Calculated properties

With SCAN+rVV10, we obtain for the Ba-Pt-Cd compound BaPt4Cd (F-43m) (same cell size and shape as BaPt4In) a density of states N(E) averaged over approximately EF ± 0.2 eV of 0.708 states/eV per atom.
With HSE12s, we obtain for ScTi2Si2 (P4/mbm) a density of states N(E) averaged over approximately EF ± 0.2 eV of 0.789 states/eV per atom.
With PBEsol, we obtain for Cs2AgCl (P4/mmm) a bulk modulus of 14 GPa.
Calculations on La3As2Sb (P-3m1) with PBEsol yield a frequency of the lowest Γ-point optical mode (negative values denote imaginary frequencies) of 78.96 cm⁻¹.
Calculations on hcp Ti (+5.4% shear deformation between [0001] and [11-20]) with PBEsol yield a density of states N(E) averaged over approximately EF ± 0.2 eV of 1.161 states/eV per atom, an average vF of 2.609 10⁵ m/s, an orientationally averaged unscreened plasma frequency of 3.912 eV, a product of resistivity and electron mean free path, averaged over directions of 10.90 10⁻¹⁶ Ω m², an elastic strain energy of 7.087 meV atom⁻¹ and a shear stress of 2.272 GPa. When unstrained Ti (P63/mmc) is measured, the plasma energy is 2.52 eV (Drude fit by eye to infrared optical constants).
With PBEsol, we obtain for MgGeSe3 (R-3) a density of states N(E) averaged over approximately EF ± 0.2 eV of 0.109 states/eV per atom, a VRH shear modulus G of 21.38 GPa, a VRH Young's modulus of 57.47 GPa, an elastic stiffness coefficient c11 of 102.1 GPa, an elastic stiffness coefficient c12 of 54.09 GPa and an elastic stiffness coefficient c13 of 38.92 GPa.
Calculations on manganese selenide (MnSe) (I-4m2) with HSE06 yield a cell volume per atom of 26 Å3/atom. When MnSe (P63mc) is measured, the volume is 24.70 Å³/atom (diffraction).
With rVV10, we obtain for NbMoSe2Te2 (P3m1) a cell volume per atom of 25 Å3/atom.